Calculated properties

| Compound | Space group | System | Theory | Remark | Result | expt. |
|---|---|---|---|---|---|---|
| Ge3Se5 | P-3m1 | - | DFT-r2SCAN | - | net magnetic moment μ 0.0 μB per atom | - |
| In4SbAsP2 | C2 | (1 0 2)-oriented surface | r²SCAN+rVV10 | - | ionisation energy 5.1 eV | - |
| HfNiF7 | P2_1 | - | r²SCAN+rVV10 | - | calculated density 5.83 g cm⁻³; E_coh 5.09 eV per atom | - |
| InCuS2 | Pna2_1 | - | DFT-HSE06 | - | ΔHf -0.6 eV per atom | InCuS2 (I-42d): formation enthalpy -222 kJ/mol (give or take 0.034, from 902 to 1,110 K, by Knudsen-cell mass spectrometry) |
| KAg2VO4 | I-42d | - | r²SCAN+rVV10 | - | calculated density 5.42 g cm⁻³; E_coh 4.54 eV per atom | - |
| AlScZnO4 | R3m | - | DFT-HSE06 | - | computed band gap 5.1 eV | - |
| Ta3Ge | I-4 | (3 1 0)-oriented surface | DFT-r2SCAN | - | γ_surf 2.5 J/m2 | - |
| AuReTaTi | P4/nmm | - | DFT-PBEsol | - | net magnetic moment μ 0.0 μB per atom | - |
| Zn19S18 | P-4m2 | (1 0 1)-oriented surface | DFT-r2SCAN | may be polar | γ_surf 0.6 J/m2 | - |
| Sc2Mg3O6 | C2/m | ion: Cu, by: interstitial, directions: 1 | HSE06 (on a learned potential's structures, which DFT didn't relax again where its forces were small, with any size correction from that potential's own relaxations, and in HSE06's lattice) | here with no correction for the supercell's size | copper interstitial migration energy along the most favorable pathway (HSE06) 4.77 eV | - |
| Hf2ON2 | Ibca | - | DFT-r2SCAN | - | calculated density 10.51 g cm⁻³; decomposition energy ΔEd (compound minus competing phases) 10 meV atom⁻¹; E_coh 7.49 eV per atom | - |
| InAlO3 | C2/m | - | G0W0 with spin-orbit coupling | - | computed band gap 5.2 eV | - |
| akimotoite (MgSiO3) | R-3 | - | DFT-r2SCAN | - | net magnetic moment μ 0.0 μB per atom | - |
| TaAlSrBaO6 | F-43m | (1 0 0)-oriented surface | DFT-r2SCAN | - | γ_surf 1.3 J/m2 | - |
| Ir3MgO6 | P2_1 | - | DFT-r2SCAN | - | elastic shear modulus 100 GPa; Young's modulus 262 GPa | - |
| MgCu2GeSe4 | I-4 | - | DFT-r2SCAN | - | elastic shear modulus 25 GPa; Young's modulus 67 GPa | - |
| ZnMgSi2O6 | R3 | - | TASK | - | computed band gap 6.7 eV | - |
| Fe(NO3)2 | C2/c | - | r²SCAN+U+rVV10 | - | ΔHf -0.6 eV per atom | - |
| La7CaSi8Te24 | R3 | - | r²SCAN+rVV10 | - | net magnetic moment μ 0.0 μB per atom | - |
| FeRuGa6 | Cmmm | (111) surface, no spin | DFT-r2SCAN | may be polar | γ_surf 1.6 J/m2 | - |
| Sn2IrBa | Cmcm | - | rev-vdW-DF2 | - | ΔHf -0.6 eV per atom | - |
| MgSiN2 | R-3m | H interstitial (H_i) | DFT-r2SCAN | in a cell of 24 atoms | H binding energy (one added atom) -3.99 eV; change in cell volume induced by one extra hydrogen atom 8.2 Å^3 | - |
| Sn2Hf8Sc2N9 | P4/mmm | - | DFT-r2SCAN | - | volume 14 A^3/atom | - |
| ScSiS3 | R-3 | - | r²SCAN+rVV10 | - | calculated density 2.65 g cm⁻³; decomposition energy ΔEd (compound minus competing phases) 40 meV atom⁻¹; E_coh 5.06 eV per atom | - |
| PdNaF3 | Pnma | - | DFT-r2SCAN | - | net magnetic moment μ 0.0 μB per atom | - |
| SrGa12O19 | P63mc | - | DFT-r2SCAN | - | volume 10 A^3/atom | - |
| AlBiO3 | R-3 | - | DFT-HSE06 | - | computed minimum vertical gap between the valence and conduction bands 4.40 eV | - |
| OsMoSi | Pnma | - | DFT-r2SCAN | - | calculated density 12.21 g cm⁻³; decomposition energy ΔEd (compound minus competing phases) 35 meV atom⁻¹; E_coh 6.42 eV per atom; DOS at the Fermi level 0.54 per eV per atom | - |
| Pb2K2Te3 | I2_13 | (1 1 1)-oriented surface | r²SCAN+rVV10 | perhaps lowered by a distortion | γ_surf 0.4 J/m2 | - |
| Ti3WP6O24 | R3 | - | r²SCAN+U+rVV10 | - | ΔHf -2.7 eV per atom | - |
| Sc15MgGdBa15O40 | P1 | (0 0 1)-oriented surface | DFT-r2SCAN | - | γ_surf 1.0 J/m2 | - |
| PtPd2Rh4 | R3m | - | DFT-r2SCAN | - | computed band gap 0.0 eV | - |